Simulation summary

Ga1 Ge1 Na1 Se4 (I4̄) by DFT-HSE06 → calculated energy band gap 3.12 eV
Hf3 Sn2 (P4/mbm) by optB86b-vdW → electronic density of states near the Fermi level (within about 0.2 eV) 0.739 states/eV per atom
Ag4 Sc5 Si1 (P4/mmm) by r2SCAN+SOC → mean atomic volume 19.5 Å³ per atom
F5 Fe1 Rb2 (P4/mmm), -3% uniaxial deformation along [001] by DFT-r2SCAN → mean atomic volume 18.7 Å³ per atom; vs observed: unstrained F5 Fe1 Rb2 (Pnma): volume 16.48 Å³/atom (diffraction)
PdAl6 (P4/mmm) by LDA+SOC → mean atomic volume 16.4 Å³ per atom
body-centered cubic Ar by HSEsol → calculated energy band gap 10.14 eV; vs observed: Ar (solid, Fm-3m): band gap 14.17 eV (exciton absorption spectrum)
Mo1 O6 Sr3 (C2/m), pressure: 20 GPa by DFT-HSE06 → onset energy of strong light absorption (abs. coeff. 10/μm) 4.462 eV, optical reflectivity at a wavelength of 589 nm 12.87 %, n(589 nm) 2.119, extinction coefficient κ (λ = 589 nm) 0.000, n(193 nm) 1.542, extinction coefficient κ (λ = 193 nm) 1.092
chalcopyrite ZnGeAs₂ by N12 → E_f -0.14 eV/atom; vs observed: formation enthalpy -73.2 kJ/mol
Mg8 S1 Se7 (P3m1), (0001) biaxial strain, ε = -3% by revPBE0 → calculated minimum vertical band gap 4.480 eV
AgAlTe2 (I-42d) by DFT-PBEsol → mean atomic volume 29.9 Å³ per atom; vs observed: volume 29.31 Å³/atom (diffraction)
LaAlP2O6 (R-3m) by DFT-HSE06 → calculated minimum vertical band gap 4.351 eV, hole effective mass m_h* harmonically averaged over directions 1.644 m_0
Al1 Cd1 In1 S2 Te2 (C2) by TPSS (remark: doubtful: it includes the strain energy of another functional's geometry) → E_f -0.58 eV/atom